DFT results

Within AM05, MoWO6 (space group R3m, rhombohedral) (at 4 GPa) is found to have a computed smallest direct gap of 2.121 eV. Within HSEsol, Pd2B (space group Pnnm, orthorhombic) (+1% uniaxial strain along [001]) is found to have a V/N of 12.3 Å3/atom. When unstrained Pd2B (Pnnm) is measured, the volume is 12.47 Å³/atom (diffraction). Within MACE-MPA-0 (machine-learned potential), Al9TiTa2 (space group Fmmm, orthorhombic) is found to have a compression modulus of 152 GPa. Within AFQMC, zinc-blende tin carbide (space group F-43m, cubic) is found to have an atomisation energy per atom of 4.809 eV per atom. lonsdaleite silicon (+1% uniaxial strain along [0001], other dimensions held) was studied in HSE06, where its computed smallest direct gap equals 1.796 eV. When unstrained Si (Fd-3m) is measured, the smallest direct gap is 3.48 eV. Within WC, PdAgSrGe2 (space group I-4m2, tetragonal) is found to have a density of states within about 0.2 eV of the Fermi energy of 0.458 states/eV per atom. Within r²SCAN+D3(BJ)-ATM, CdSiS3 (space group R-3, rhombohedral) is found to have a V/N of 18.8 Å3/atom. GaLi3 (space group Fm-3m, cubic) was studied in RPA@PBEsol (remark: doubtful: it includes the strain energy of another functional's geometry), where its enthalpy of formation equals -0.20 eV per atom. tantalum arsenide (space group I41md, tetragonal) (+1.5% shear strain between [001] and [110]) was studied in LDA (remark: without LO-TO splitting), where its highest optical phonon frequency at Γ equals 264 1/cm. In experiments on TaAs (I41md), the highest zone-centre phonon is 261 cm⁻¹ (at room temperature, by polarised Raman scattering, on a single crystal). Sn3Pb2Si3 (space group Amm2) (at 2 GPa) was studied in MACE-MPA-0 (machine-learned potential), where its V/N equals 29.4 Å3/atom. Within PBEsol, sodium tetrahydrogallate (space group F-43m, cubic) is found to have an orientationally averaged effective hole mass (harmonic average) of 0.705 m_e, a Voigt–Reuss–Hill shear modulus of 9.20 GPa, an E_VRH of 22.80 GPa, an elastic stiffness c11 of 24.95 GPa and an elastic stiffness c12 of 9.40 GPa. Within r²SCAN+rVV10, Nb4Si3GeS4 (space group I-42m, tetragonal) (remark: doubtful: it includes the strain energy of another functional's geometry) is found to have an enthalpy of formation of -0.79 eV per atom. Sn4S2SeTe (space group Cm, monoclinic) was studied in r²SCAN (remark: doubtful), where its effective mass of electrons equals 0.31 m_e. Within PET-OMat-S (machine-learned potential), LaFe2Al (space group R-3m) is found to have a compression modulus of 75 GPa. Li4IrO4 (space group C2/m) was studied in PBEsol (remark: not the ground state), where its V/N equals 11.9 Å3/atom. Within HSE12, PbGa2S2Se2 (space group Cccm) (remark: without LO-TO splitting) is found to have a highest optical phonon frequency at Γ of 387 1/cm. Ta10AgAu (space group C2/m) was studied in HSEsol, where its density of states within about 0.4 eV of the Fermi energy equals 0.742 states/eV per atom and its ΔE_mix vs. Cmmm Ta5Au and Cmmm Ta5Ag equals -3.455 meV/atom. Within LDA, rock-salt TiN (space group Fm-3m) (-1% biaxial strain in the (111) plane) is found to have a density of states within about 0.2 eV of the Fermi energy of 0.385 states/eV per atom, an average band velocity magnitude at E_F of 7.485 10⁵ m/s, a strain energy of 3.488 meV/atom and an average in-plane normal stress (+ tensile, − compressive) of -6.348 GPa. Within r²SCAN, ScGa5InSb7 (space group R3m, rhombohedral) is found to have a computed smallest direct gap of 0.357 eV. Within TPSS, W2Nb (space group C2/m, monoclinic) is found to have a computed band-gap energy of 0.00 eV. CdI2-type hafnium disulphide (at 2 GPa) was studied in PET-OMAD-S+D3(BJ) (machine-learned potential), where its V/N equals 19.5 Å3/atom. Within HSE06, Au2LaBaAs2 (space group P-3m1, trigonal) is found to have a density of states within about 0.2 eV of the Fermi energy of 0.364 states/eV per atom. Within PET-OMat-S (machine-learned potential), Zn5Pb2S5Te2 (space group R3m, rhombohedral) (on the lattice of Cd2Zn5S5Te2) is found to have a frequency of the lowest Γ-point optical mode (negative values denote imaginary frequencies) of -38.86 1/cm. antiperovskite AlLa3N (space group Pm-3m, cubic) was studied in v2-sregTM, where its density of states within about 0.4 eV of the Fermi energy equals 0.552 states/eV per atom. Within HSE12s, B3 zinc(II) oxide (+3% uniaxial strain along [001]) is found to have a computed smallest direct gap of 2.766 eV. Measurements on unstrained ZnO (zinc blende, F-43m) find a band gap of 3.27 eV. Within MACE-MPA-0 (machine-learned potential), CaSb2HfO6 (space group R3, rhombohedral) is found to have an elastic stiffness c44 of 16.38 GPa, a polycrystalline Poisson's ratio ν (Hill average) of 0.284, a polycrystalline longitudinal sound velocity of 3.827 km s⁻¹, a transverse acoustic velocity v_T in polycrystalline form of 2.100 km s⁻¹ and a Debye temperature from elastic constants of 271.6 K. GaCu3Mg4 (space group P4/mmm, tetragonal) was studied in rVV10, where its density of states within about 0.2 eV of the Fermi energy equals 0.301 states/eV per atom. ZnMgSe2 (space group P-4m2, tetragonal) (at 1 GPa) was studied in HSE06+BSE, where its real part of the complex refractive index at 589 nm with excitonic effects equals 2.649. Within PBEsol, BeZn3STe3 (space group R3m) (remark: without LO-TO splitting) is found to have a highest optical phonon frequency at Γ of 478 1/cm. Within PBEsol, AuMgRbTe2 (space group Cmme, orthorhombic) is found to have a Debye temperature from elastic constants of 109.1 K. GaCuPdRu (space group Pmmm, orthorhombic) was studied in r²SCAN, where its V/N equals 13.3 Å3/atom. NiPtGeSi (space group Pmm2, orthorhombic) (at 2.5 GPa) was studied in SevenNet-0 (machine-learned potential), where its V/N equals 13.8 Å3/atom.